First-principles data

Calculations on Mg$_{2}$SeTe [R$\bar{3}$m, no. 166] (uniaxial [1$\bar{1}$00] strain of +0.5%) with PET-OMat-S (machine-learned potential) yield a lowest zone-center optical phonon frequency (negative if imaginary) of 69.29 1/cm, a direction-averaged lattice contribution to the thermal conductivity at room temperature of 2.105 W/(m·K), a basal-plane (⊥ c) lattice thermal conductivity at room temperature of 2.009 W/(m·K), a c-axis lattice thermal conductivity at room temperature of 2.297 W/(m·K) and an average lattice thermal conductivity of the isotopically pure crystal at room temperature of 2.125 W/(m·K).
With PBEsol+SOC, we obtain for GaIrTaLi [F$\bar{4}$3m, no. 216] (in the unit cell of LiTaIrAl) a computed smallest direct gap of 1.262 eV.
Calculations on Ta2Si3C5 [P3m1] (-1.5% uniaxial strain along [0001]) with HSE yield a DOS within ~0.2 eV of E$_{F}$ of 0.232 states/eV per atom, a strain energy per atom of 3.074 meV/atom and a uniaxial stress (+ tensile, − compressive) of -5.567 GPa.
Calculations on Al$_{2}$PtIr$_{2}$FeTi$_{2}$ [P$\bar{4}$m2, no. 115] with MACE-MPA-0 (machine-learned potential) yield a C$_{44}$ of 108.5 GPa, a Voigt-Reuss-Hill Poisson ratio ν$_{VRH}$ of 0.327, a longitudinal acoustic velocity (polycrystalline average) of 5.368 km s⁻¹, a polycrystalline transverse sound velocity of 2.721 km s⁻¹ and a θ$_{D}$ from elastic constants of 375.1 K.
With HSE03+SOC, we obtain for W$_{2}$Nb [Cmme, no. 67] a computed electronic band gap of 0.00 eV.
With HSE, we obtain for NiAs-type magnesium telluride [P6$_{3}$/mmc, no. 194] a computed electronic band gap of 1.51 eV. When MgTe (F-43m) is measured, the band gap is 3.6 eV.
With PBE0, we obtain for Hf2N2S [P-3m1] (+2.25% uniaxial strain along [0001], other dimensions held) a computed smallest direct gap of 3.785 eV.
With r²SCAN, we obtain for AlCuNi [Amm2, no. 38] (in the unit cell of NiCuGa) a mean nearest-neighbor separation of 2.407 Å and an average first-shell bond length around the Al site of 2.491 Å.